ZrTiO4 (P-421m), +1% uniaxial strain along [001]; PBEsol (remark: doubtful); electron effective mass m*: 1.21 m_e
Cd$_{3}$MgSeTe$_{3}$ (P3m1, #156), -1.2% biaxial strain in the (0001) plane; PET-OMat-S (machine-learned potential); average volume per atom: 34 A^3/atom
BaO$_{6}$SrZr$_{2}$ (Imm2, #44), +1% uniaxial strain along [100]; rigid-ion Morse (force field); energy relative to the unstrained structure: 1.019 meV atom⁻¹; longitudinal stress in uniaxial tension (+) or compression (−): 2.248 GPa
Cr$_{2}$FeGaN (P4/mmm, #123), +1.2% biaxial strain in the (001) plane; HSE06; maximum spin magnetic moment on a single atom: 2.582 μ_B
Ga4AlAsN6 (R3); PET-OMat-S+D3(BJ) (machine-learned potential); E$_{form}$: -0.5 eV atom⁻¹
AgBr$_{6}$RbSi (P312, #149); PBEsol; ρ$_{calc}$: 3.827 g/cm3; mean nearest-neighbour distance: 2.568 Å; lattice constant a: 6.890 Å; c: 7.398 Å; average Br-site bond length (first coordination sphere): 2.413 Å
CuO$_{6}$RuSr$_{3}$ (C2/c, #15); PET-OMat-S (machine-learned potential); G$_{H}$: 46.17 GPa; Young's modulus (Voigt–Reuss–Hill average): 119.7 GPa; polycrystalline Poisson's ratio ν (Hill average): 0.296; polycrystalline P-wave velocity: 5.335 km/s; isotropic aggregate V$_{S}$: 2.870 km/s; Debye characteristic temperature from elastic data: 394.9 K
Cd$_{2}$PbSe$_{4}$Sn (C2, #5); PET-OMAD-S (machine-learned potential); average volume per atom: 25 A^3/atom
Pb$_{2}$SeTe (Imma, #74); HSE06; ρ$_{calc}$: 8.063 g/cm3; mean nearest-neighbour distance: 3.140 Å; lattice constant a: 8.977 Å; cell length b: 12.69 Å; c: 8.979 Å
skippenite (Bi2Se2Te) (R-3m), +2.4% uniaxial strain along [0001]; GFN1-xTB (tight binding); average volume per atom: 28 A^3/atom [measured: unstrained Bi2Se2Te (R-3m): volume 29.43 Å³/atom (diffraction)]
AlCo$_{3}$Mo$_{2}$ (Cmmm, #65); RPA@r2SCAN; E$_{form}$: 0.0 eV atom⁻¹
TiPt3 (Pmmn); HSE06 (remark: doubtful: it includes the strain energy of another functional's geometry); E$_{form}$: -1.0 eV atom⁻¹